α-Bi2SeO5 (Aem2), +3% biaxial strain in the (010) plane by r2SCAN+D3(BJ) -> cell volume per atom 16.4 Å^3/atom [lab value: unstrained Bi2SeO5 (Aem2): volume 15.91 Å³/atom (293 K, diffraction)]
ordered Sc$_{0.2}$In$_{0.4}$Ga$_{0.4}$N (R3m) by PET-OMat-S (machine-learned potential) -> elastic modulus C$_{44}$ 47.02 GPa, Poisson's ratio ν$_H$ in the Hill approximation 0.304, longitudinal sound velocity v$_l$ (polycrystalline) 6.153 km s⁻¹, transverse wave speed c$_T$ in a polycrystalline solid 3.266 km s⁻¹, Debye temperature Θ$_D$ from the average sound velocity 450.0 K
AlCo$_2$Fe$_2$ (R-3m) by HSE03 -> N(E) within ~0.2 eV of E$_F$ 0.297 states/eV per atom, spin polarization near E$_F$ -22.95 %, maximum spin magnetic moment on a single atom 3.023 Bohr magnetons
PdCu2Si (P4/mmm) by WC -> N(E) within ~0.2 eV of E$_F$ 0.395 states/eV per atom
PbSn$_3$Rh$_2$ (Fmm2) by HSE12 -> calculated energy gap 0.00 eV
Mn5SeTe4 (I-4m2), no spin by DFT (r2SCAN) (remark: doubtful: it relaxed to a cell whose proportions differ from the given one's by over 8%) -> cell volume per atom 22.5 Å^3/atom
B27 iron monoboride by DFT (r2SCAN) (remark: doubtful) -> cell volume per atom 8.2 Å^3/atom [lab value: volume 8.23 Å³/atom (300 K, diffraction)]
MnPtTe (R3m), -1.5% uniaxial strain along [1-100], other dimensions held by DFT (r2SCAN) -> average nearest-neighbor distance ⟨d$_{NN}$⟩ 2.706 angstrom, minimum first-shell coordination distance d$_{min}$ of Pt 2.706 angstrom, d$_{max}$ from Pt to its first coordination shell 2.736 angstrom
Ag6SbNbS8 (P-4m2) by MACE-MPA-0 (machine-learned potential) -> cell volume per atom 32.0 Å^3/atom
Sn$_2$AgSb (R-3m) by DFT (r2SCAN) -> cell volume per atom 26.2 Å^3/atom
CuSrSeF (P4/nmm), +1.5% biaxial strain in the (001) plane, other dimensions held by HLE17 -> calculated min. direct gap 2.178 eV [lab value: CuSrSeF (P4/nmm): optical gap 2.8 eV (at an unstated temperature, by optical transmission, on a film)]
Ni5Ge (C2/m), +1% biaxial strain in the (100) plane by DFT (PBEsol) -> magnetic moment 0.09 μB/atom
ordered Mo$_{0.5}$W$_{0.5}$CuRh (Imm2) by TM (remark: doubtful: it includes the strain energy of another functional's geometry) -> formation energy per atom 0.20 eV per atom
Bi$_2$Cu$_3$Co$_3$ (Amm2) by PET-OMat-S (machine-learned potential) (remark: without LO-TO splitting) -> highest Γ-point phonon frequency 221 1/cm
half-Heusler PtTbSb by PET-OMat-S (machine-learned potential) -> formation energy per atom -1.21 eV per atom
VMoRh10 (Imm2) by DFT (r2SCAN) (remark: doubtful: it includes the strain energy of another functional's geometry) -> formation energy per atom -0.21 eV per atom